Computed values

r2SCAN+rVV10 predicts that intermetallic Rb₂SrCdBi₂ (Pmc2₁, No. 26) has a computed band gap of 0.13 eV.

HSE06 hybrid DFT predicts that Al₃O₃N (R-3m, No. 166) has a computed band gap of 5.86 eV.

HSE06 hybrid DFT gives Hg₂V₃Br₈ (mercury vanadium bromide) (C2/m, No. 12) a computed band gap of 0.21 eV.

HSE06 hybrid DFT gives Nb3O7F (Cmmm) a computed band gap of 2.21 eV. Experimentally, Nb3O7F (Cmmm) has a band gap of 3.39 eV (powder, UV-Vis diffuse reflectance).